{"formula": "Ga2Al2Sb3P", "sg": "P3m1", "case": "(0001) in-plane biaxial strain of +1.5%", "xc": "DFT-PBEsol", "volume per atom [Å³ per atom]": 27.2}
{"formula": "barium stannate", "sg": "Imma", "xc": "DFT-PBE", "volume per atom [Å³ per atom]": 14.6, "measured": "BaSnO3 (Pm-3m): volume 13.87 Å³/atom (diffraction)"}
{"formula": "PbSi4Ge5", "sg": "I-4m2", "xc": "GFN1-xTB (tight binding)", "K0 [GPa]": 69}
{"formula": "ordered Si0.5Sn0.5", "sg": "P63mc", "xc": "DFT-PBEsol", "heat of formation [eV/atom]": 0.15}
{"formula": "ordered Hf0.5Zr0.5", "sg": "R-3m", "xc": "DFT-PBEsol", "average DOS within approximately ±0.2 eV of the Fermi level [states/eV per atom]": 1.439, "average vF [10⁵ m/s]": 4.743, "polycrystalline shear modulus in the Voigt-Reuss-Hill approximation [GPa]": 37.87, "isotropic Young's modulus in the Voigt–Reuss–Hill (VRH) scheme [GPa]": 101.2, "energy per atom referenced to the P-6m2 structure [meV per atom]": 52.21, "Poisson's ratio (Voigt–Reuss–Hill average)": 0.336}
{"formula": "CsReS4", "sg": "I41/amd", "xc": "DFT-PBE", "volume per atom [Å³ per atom]": 37.3}
{"formula": "KBaHfBiO6", "sg": "F-43m", "case": "under an applied pressure of 12 GPa", "xc": "mBJ", "remark": "doubtful", "hole effective mass (harmonic mean over directions) [mₑ]": 1.587}
{"formula": "perovskite potassium nickel trifluoride", "case": "(001) in-plane biaxial strain of +1.5%", "xc": "DFT (r2SCAN)", "volume per atom [Å³ per atom]": 13.0}